Calculated properties

## NiCoGe4 (Cmmm)
r2SCAN results
lattice constant a: 7.928 Å
lattice constant b: 7.907 Å
lattice constant c: 3.211 Å
density: 6.734 g/cm³
mean distance to the nearest neighbour: 2.281 Å
mean distance from Ni to its 6 nearest neighbours: 2.321 Å

## Cs2Na2TiTe4 (C222)
HSE06 results
lattice constant a: 7.281 Å
lattice constant b: 15.13 Å
lattice constant c: 7.214 Å
density: 3.636 g/cm³
mean distance to the nearest neighbour: 3.014 Å

## Cu2 Ge1 Hg1 S1 Se3 (Cm), at a pressure of 2 GPa
r2SCAN results
lattice constant a: 8.004 Å
lattice constant b: 8.036 Å
lattice constant c: 6.700 Å
density: 6.396 g/cm³
mean distance to the nearest neighbour: 2.341 Å
mean distance from the Hg site to its 4 nearest neighbours: 2.633 Å

## Bi1 Br6 Li2 Na1 (R-3), (0001) in-plane biaxial strain of +0.75%
r2SCAN results
lattice constant a: 7.033 Å
lattice constant c: 20.67 Å
density: 4.080 g/cm³
mean distance to the nearest neighbour: 2.748 Å
shortest distance from Na to its first shell of neighbours: 2.969 Å
longest distance from Na to its first shell of neighbours: 2.969 Å

## Al1 As1 Ga3 P3 (R3m)
r2SCAN results
lattice constant a: 3.896 Å
lattice constant c: 38.19 Å
density: 4.010 g/cm³
mean distance to the nearest neighbour: 2.372 Å

## Lu3ScC2F4 (Cm)
r2SCAN results
remark: doubtful: two programs disagree under PBEsol
lattice constant a: 14.82 Å

## H2 Li1 Na1 S2 (C2)
PBEsol results
lattice constant a: 5.693 Å
lattice constant b: 5.670 Å
lattice constant c: 6.695 Å
density: 1.480 g/cm³
mean distance to the nearest neighbour: 1.784 Å
β of the conventional cell: 94.10 °

## N3 Nb1 Ta1 V1 (Amm2)
PBEsol results
lattice constant a: 2.795 Å
lattice constant b: 2.876 Å
lattice constant c: 14.84 Å
density: 10.21 g/cm³
mean distance to the nearest neighbour: 2.144 Å

## Na1 O2 Tb1 (I41/amd), (001) in-plane biaxial strain of -1%
PBEsol results
lattice constant a: 4.557 Å
lattice constant c: 10.40 Å
density: 6.576 g/cm³
mean distance to the nearest neighbour: 2.292 Å
shortest distance from Na to its first shell of neighbours: 2.300 Å
longest distance from Na to its first shell of neighbours: 2.300 Å
measured: unstrained Na1 O2 Tb1 (α-LiFeO2 type, I41/amd): a = 4.631, c = 10.374 Å

## Ca2 O6 Pb1 Zr1 (R3)
PBEsol results
lattice constant a: 5.684 Å
lattice constant c: 14.53 Å
density: 5.816 g/cm³
mean distance to the nearest neighbour: 2.137 Å
mean distance from Ca to its 6 nearest neighbours: 2.376 Å

## C1 N5 Nb1 Ti5 (P3m1)
r2SCAN results
lattice constant a: 3.016 Å
lattice constant c: 14.92 Å
density: 5.852 g/cm³
mean distance to the nearest neighbour: 2.123 Å

## B20-type manganese monogermanide
r2SCAN results
lattice constant a: 4.800 Å
density: 7.661 g/cm³
mean distance to the nearest neighbour: 2.457 Å
shortest distance from Ge to its first shell of neighbours: 2.457 Å
longest distance from Ge to its first shell of neighbours: 2.973 Å
measured: a = 4.797 Å (cubic B20 (FeSi type), single crystal X-ray diffraction)